Calculated properties

| formula | space group | case | theory | remark | mean atomic volume [Å³ per atom] | lab value |
|---|---|---|---|---|---|---|
| RbPbI₂Br | P4/mmm | at 1 GPa | PET-OMat-S (machine-learned potential) | - | 46 | - |
| LaScO3 | P3m1 | - | PBEsol | - | 14 | LaScO3 (Pnma): volume = 13.31 Å³/atom (diffraction) |
| Hf3CN2 | P-3m1 | +1.6% biaxial strain in the (0001) plane | PBE | - | 12 | - |
| CuP₂ | P2₁/c | +1% biaxial strain in the (010) plane | PBE | - | 16 | unstrained CuP2 (P21/c): volume = 16.14 Å³/atom (diffraction) |
| Sb₂AsClI₂ | Pmc2₁ | - | PBE+D3(BJ) | - | 31 | - |
| TaMoN₂ | P3̄m1 | +1.6% biaxial strain in the (10-10) plane | PBEsol | - | 10 | - |
| 2H-SnS₂ | - | -0.5% uniaxial strain along [1-100] | r2SCAN+D3(BJ) | - | 23 | - |
| CaCoNiP₂ | I4̄m2 | +3.6% uniaxial strain along [001] | PBEsol | - | 14 | - |
| ThCr2Si2-type BaNi₂As₂ | - | +3% uniaxial strain along [001] | PBEsol | - | 19 | - |
| LiTi₃O₄ | Cmmm | at 5 GPa | PBE | - | 9 | - |
| In₄ScAlAs₅N | P3m1 | - | PET-OMat-S (machine-learned potential) | - | 26 | - |
| cubic perovskite CsCdF₃ | Pm3̄m | +2% biaxial strain in the (111) plane | r2SCAN | - | 18 | - |
| Sc2AlGaSiO8 | Cm | +2% biaxial strain in the (010) plane | PBEsol | - | 11 | - |
| TiMoCoPt | F4̄3m | - | PBE | not the ground state | 14 | - |
| RuPdGe₂ | P2₁ | - | MACE-MPA-0 (machine-learned potential) | - | 15 | - |
| MoAl2 | I4/mmm | - | SevenNet-0 (machine-learned potential) | - | 15 | - |
| MoCo | R3̄m | - | PBE | - | 13 | - |
| SnSe | P6₃/mmc | - | r2SCAN+rVV10 | - | 27 | SnSe (Fm-3m): volume = 27.27 Å³/atom (diffraction) |
| B4AsPN2 | P-42m | - | PBEsol | - | 9 | - |
| TiSnSe₄ | Imma | - | PET-MAD-S 1.6 (machine-learned potential) | - | 25 | - |
| Sc4InGaN6 | C2/m | - | PBE | - | 12 | - |
| CuAu-ordered GaAlN2 | P-4m2 | -0.5% biaxial strain in the (110) plane | PBE | - | 11 | - |
| In₂PAs | Pm | -0.5% biaxial strain in the (001) plane | SevenNet-l3i5 (machine-learned potential) | - | 28 | - |
| SrCaZr₂O₆ | I4̄2m | -2% uniaxial strain along [001] | rigid-ion Morse (force field) | - | 14 | - |